At the SevenNet-0 (machine-learned potential) level, W$_{3}$V$_{2}$C$_{5}$ (P$\bar{6}$m2) shows a Hill shear modulus of 117.6 GPa, a Young's modulus E in the Hill approximation of 313.6 GPa, a C$_{11}$ of 431.4 GPa, a C$_{12}$ of 243.4 GPa, a C$_{13}$ of 199.4 GPa and a C$_{33}$ of 708.0 GPa.

At the GGA-PBEsol level, Fr$_{2}$K$_{4}$I$_{4}$BrCl (Cm) shows a Hill shear modulus of 5.78 GPa, a Young's modulus E in the Hill approximation of 14.88 GPa, an ω$_{max}$(Γ) of the simulation cell of 136.4 cm-1, an excess enthalpy over a mechanical mixture of Cm FrK$_{2}$I$_{2}$Br and Cm FrK$_{2}$I$_{2}$Cl of 0.730 meV per atom, a VRH Poisson's ratio of 0.286 and a longitudinal sound speed in the polycrystalline material of 2.239 km s⁻¹.

According to PET-OMat-S (machine-learned potential), InTlAl$_{3}$Sb$_{5}$ (Imm2) has a Hill shear modulus of 21.62 GPa, a Young's modulus E in the Hill approximation of 55.44 GPa, a VRH Poisson's ratio of 0.282, a longitudinal sound speed in the polycrystalline material of 3.748 km s⁻¹, a polycrystalline transverse sound velocity of 2.065 km s⁻¹ and an elastic Debye temperature θ$_{D}$ of 213.5 K.

At the PET-OMat-S (machine-learned potential) level, In2CoNiSb2 (R3m) shows a Hill shear modulus of 37.10 GPa, a Young's modulus E in the Hill approximation of 97.42 GPa, a C$_{11}$ of 133.7 GPa, a C$_{12}$ of 60.71 GPa, a C$_{13}$ of 65.75 GPa and a C$_{33}$ of 128.8 GPa.

At the GGA-PBEsol level, CdSnAsBi (I2$_{1}$2$_{1}$2$_{1}$) shows a Hill shear modulus of 15.59 GPa, a Young's modulus E in the Hill approximation of 41.67 GPa, an ω$_{max}$(Γ) of the simulation cell of 198.2 cm-1, a VRH Poisson's ratio of 0.336, a longitudinal sound speed in the polycrystalline material of 3.086 km s⁻¹ and a polycrystalline transverse sound velocity of 1.533 km s⁻¹.

At the HSE level, Hf$_{3}$Te$_{2}$Se (R32) shows a Hill shear modulus of 67.98 GPa, a Young's modulus E in the Hill approximation of 170.9 GPa, a C$_{11}$ of 165.8 GPa, a C$_{12}$ of 73.53 GPa, a C$_{13}$ of 93.93 GPa and a C$_{33}$ of 217.1 GPa.

At the PET-OMAD-S (machine-learned potential) level, Sn3Se4 (C2/m) shows a Hill shear modulus of 16.31 GPa, a Young's modulus E in the Hill approximation of 43.06 GPa, a VRH Poisson's ratio of 0.320, a longitudinal sound speed in the polycrystalline material of 3.238 km s⁻¹, a polycrystalline transverse sound velocity of 1.667 km s⁻¹ and an elastic Debye temperature θ$_{D}$ of 184.9 K.

According to MACE-MPA-0 (machine-learned potential), Mg$_{3}$AlGaO$_{6}$ (R3m) has a Hill shear modulus of 42.25 GPa, a Young's modulus E in the Hill approximation of 115.7 GPa, a C$_{11}$ of 205.5 GPa, a C$_{12}$ of 152.9 GPa, a C$_{13}$ of 89.55 GPa and a C$_{33}$ of 255.4 GPa.

Experimentally, TiZrO4 (alloy, Pbcn) has a Young's modulus of 161 GPa (impulse excitation on ceramics of several porosities). At the GGA-PBEsol level, TiZrO4 (Pmc21) shows a Hill shear modulus of 22.07 GPa, a Young's modulus E in the Hill approximation of 54.40 GPa, a VRH Poisson's ratio of 0.233, a longitudinal sound speed in the polycrystalline material of 4.559 km s⁻¹ and a polycrystalline transverse sound velocity of 2.692 km s⁻¹.

Experimentally, FeAs2 (Pnnm) at ambient pressure has a Debye temperature of 510 K (single crystal, calorimetric, specific heat). At the PET-OMAD-S (machine-learned potential) level, löllingite (iron diarsenide) (at 2 GPa) shows a Hill shear modulus of 92.95 GPa, a Young's modulus E in the Hill approximation of 231.5 GPa, a VRH Poisson's ratio of 0.245, a longitudinal sound speed in the polycrystalline material of 5.934 km s⁻¹, a polycrystalline transverse sound velocity of 3.449 km s⁻¹ and an elastic Debye temperature θ$_{D}$ of 466.5 K.

According to SevenNet-0 (machine-learned potential), CsBaSrO$_{6}$I (R3) has a Hill shear modulus of 20.24 GPa, a Young's modulus E in the Hill approximation of 53.56 GPa, a C$_{11}$ of 78.63 GPa, a C$_{12}$ of 30.80 GPa, a C$_{13}$ of 36.60 GPa and a C$_{33}$ of 90.29 GPa.

At the SevenNet-0+D3(BJ) (machine-learned potential) level, CdZn$_{3}$SnO$_{6}$ (R3m) shows a Hill shear modulus of 31.31 GPa, a Young's modulus E in the Hill approximation of 87.26 GPa, a C$_{11}$ of 185.2 GPa, a C$_{12}$ of 127.6 GPa, a C$_{13}$ of 103.7 GPa and a C$_{33}$ of 187.3 GPa.